DFT results

1. La3Au3Sb4 (I-43d), Zn substituting for Au, 1 in 12: hybrid DFT (HSE06) calculated widest band gap in the vicinity of the Fermi level 0.708 eV, calculated HOMO-LUMO gap 0.000 eV [experimental value: undoped La3Au3Sb4 (I-43d): band gap 0.15 eV (polycrystal, optical reflectivity)]
2. ScSi (Pnma), (001) surface, 5.3 Å film: DFT (LDA) density of electronic states g(E) within roughly 0.2 eV on either side of the Fermi level 1.225 states/eV per atom
3. CsH6KSi(110) slab (F-43m), thickness t = 8.6 Å: DFT (PBEsol) E_surf 0.18 J m⁻²
4. Al2CN2Ti5 (R-3m): DFT (r2SCAN) cell length a 3.016 angstrom, length of lattice vector c 48.16 angstrom
5. AsB4PSb2 (I-42m), neutral Sb-on-P antisite, pure-element reservoirs, 40-atom supercell: hybrid DFT (HSE06) energy of formation 1.41 eV
6. VPd3 (Pm-3m): DFT (r2SCAN) mean magnitude of the group velocity on the Fermi surface 2.628 10⁵ m/s, maximum atom-resolved spin moment 1.648 μB
7. magnesium boron nitride (P4/mmm): PET-MAD-S 1.6 (machine-learned potential) (remark: without LO-TO splitting) highest-frequency Γ mode without LO–TO splitting 1749 cm-1
8. barium palladium silver antimonide (Ba2Pd3AgSb4) (P-4m2), neutral native Ba interstitial, periodic cell with 30 atoms: hybrid DFT (HSE06) density of electronic states g(E) within roughly 0.4 eV on either side of the Fermi level 0.363 states/eV per atom
9. Co5Ga4Al intermetallic (P4/mmm), (110)-oriented surface, thickness t = 4.0 Å: hybrid DFT (HSE06) (remark: doubtful: it includes the strain energy of another functional's geometry) E_surf 0.86 J m⁻²
10. wolframite-type magnesium molybdate, substitutional Ag on the Mo site, 12.5% Ag substitution: MS1 total spin magnetic moment of the cell 1 μB, maximum atom-resolved spin moment 0.406 μB
11. MnAu5Cu2 intermetallic (Pbam), neutral Cu-on-Au antisite (site 3 of 3), pure-element reservoirs, 32-atom supercell: DFT (PBEsol) energy of formation 0.20 eV
12. calcium zinc indium nitride (Ca3ZnIn4N4) (I4mm): DFT (PBEsol) volume 17.2 A^3/atom